Calculated properties

tetragonal Al2PdFe (space group P4/mmm), double counting: fixed, bands: pbesol, kelvin: 600 / PBEsol+DMFT at 600 K with a fixed double counting, paramagnetic / DMFT bandgap E_g in the PM phase 0.0 eV / DMFT mass renormalization 1.28 / Sommerfeld coefficient γ per formula unit from DMFT 3.7 mJ/(mol K²) / max. long-lived local moment m_z (DMFT, PM phase) 0.22 μB / largest equal-time local moment along one axis in DMFT 1.63 μB
orthorhombic cobalt diselenide (space group Pnnm), double counting: fixed, bands: r2scan, kelvin: 600 / r2SCAN+DMFT at 600 K with a fixed double counting, paramagnetic / DMFT bandgap E_g in the PM phase 0.0 eV / max. long-lived local moment m_z (DMFT, PM phase) 0.69 μB / largest equal-time local moment along one axis in DMFT 1.47 μB; vs measured: CoSe2 (phase not stated): band gap = 0 eV (a metal, no gap)
orthorhombic Rh5SrAs2 (space group Immm) / PBEsol+DMFT at 600 K with a fixed double counting, paramagnetic / DMFT bandgap E_g in the PM phase 0.0 eV / DMFT mass renormalization 1.20 / Sommerfeld coefficient γ per formula unit from DMFT 11.9 mJ/(mol K²) / largest equal-time local moment along one axis in DMFT 1.23 μB / max. long-lived local moment m_z (DMFT, PM phase) 0.10 μB
rhombohedral SnCo8 (space group R-3), u: 6.9, j: 0.44, double counting: fixed, bands: r2scan, kelvin: 600 / r2SCAN+DMFT at 600 K with U = 6.9 eV, J = 0.44 eV and a fixed double counting, paramagnetic / DMFT bandgap E_g in the PM phase 0.0 eV / max. long-lived local moment m_z (DMFT, PM phase) 0.56 μB / largest equal-time local moment along one axis in DMFT 1.44 μB
monoclinic Co2Fe4Li5As6 (space group P2), double counting: fixed, kelvin: 600 / PBEsol+DMFT at 600 K with a fixed double counting, paramagnetic / DMFT bandgap E_g in the PM phase 0.0 eV / DMFT mass renormalization 2.60 / Sommerfeld coefficient γ per formula unit from DMFT 62.3 mJ/(mol K²) / max. long-lived local moment m_z (DMFT, PM phase) 1.30 μB / largest equal-time local moment along one axis in DMFT 2.14 μB
hexagonal Fe3Sc3Si2B (space group P-62m), double counting: fixed, bands: pbesol, kelvin: 600 / PBEsol+DMFT at 600 K with a fixed double counting, paramagnetic / DMFT bandgap E_g in the PM phase 0.0 eV / DMFT mass renormalization 2.06 / Sommerfeld coefficient γ per formula unit from DMFT 59.4 mJ/(mol K²) / max. long-lived local moment m_z (DMFT, PM phase) 1.07 μB / largest equal-time local moment along one axis in DMFT 2.06 μB
tetragonal Ga2Co3 (space group I4/mmm), double counting: fixed, bands: pbesol, kelvin: 600 / PBEsol+DMFT at 600 K with a fixed double counting, paramagnetic / DMFT bandgap E_g in the PM phase 0.0 eV / DMFT mass renormalization 2.47 / Sommerfeld coefficient γ per formula unit from DMFT 54.5 mJ/(mol K²) / max. long-lived local moment m_z (DMFT, PM phase) 0.78 μB / largest equal-time local moment along one axis in DMFT 1.56 μB
hexagonal CrSc3C4 (space group P63/mmc), double counting: fixed, bands: r2scan, kelvin: 600 / r2SCAN+DMFT at 600 K with a fixed double counting, paramagnetic / DMFT bandgap E_g in the PM phase 0.0 eV / DMFT mass renormalization 1.41 / Sommerfeld coefficient γ per formula unit from DMFT 15.5 mJ/(mol K²) / largest equal-time local moment along one axis in DMFT 1.94 μB
rhombohedral Nb7Ca9O24 (space group R-3), double counting: following, bands: pbesol, kelvin: 600 / PBEsol+DMFT at 600 K, paramagnetic / DMFT bandgap E_g in the PM phase 0.0 eV / DMFT mass renormalization 1.35 / Sommerfeld coefficient γ per formula unit from DMFT 37.1 mJ/(mol K²) / max. long-lived local moment m_z (DMFT, PM phase) 0.26 μB / largest equal-time local moment along one axis in DMFT 1.46 μB
tetragonal PdCo2Y2 (space group I4/mmm), double counting: fixed, bands: r2scan, kelvin: 600 / r2SCAN+DMFT at 600 K with a fixed double counting, paramagnetic / DMFT bandgap E_g in the PM phase 0.0 eV / max. long-lived local moment m_z (DMFT, PM phase) 0.77 μB / largest equal-time local moment along one axis in DMFT 1.54 μB
Fe2AlB2 (space group Cmmm), double counting: fixed, bands: r2scan, kelvin: 600 / r2SCAN+DMFT at 600 K with a fixed double counting, paramagnetic / DMFT bandgap E_g in the PM phase 0.0 eV / max. long-lived local moment m_z (DMFT, PM phase) 0.61 μB / largest equal-time local moment along one axis in DMFT 1.74 μB; vs measured: Fe2AlB2 (Cmmm): band gap = 0 eV (metallic, no gap)
hexagonal Mn5Si3C (space group P63/mcm), u: 8.5, j: 0.99, double counting: fixed, bands: r2scan, kelvin: 780 / r2SCAN+DMFT at 780 K with U = 8.5 eV, J = 0.99 eV and a fixed double counting, paramagnetic / DMFT bandgap E_g in the PM phase 0.0 eV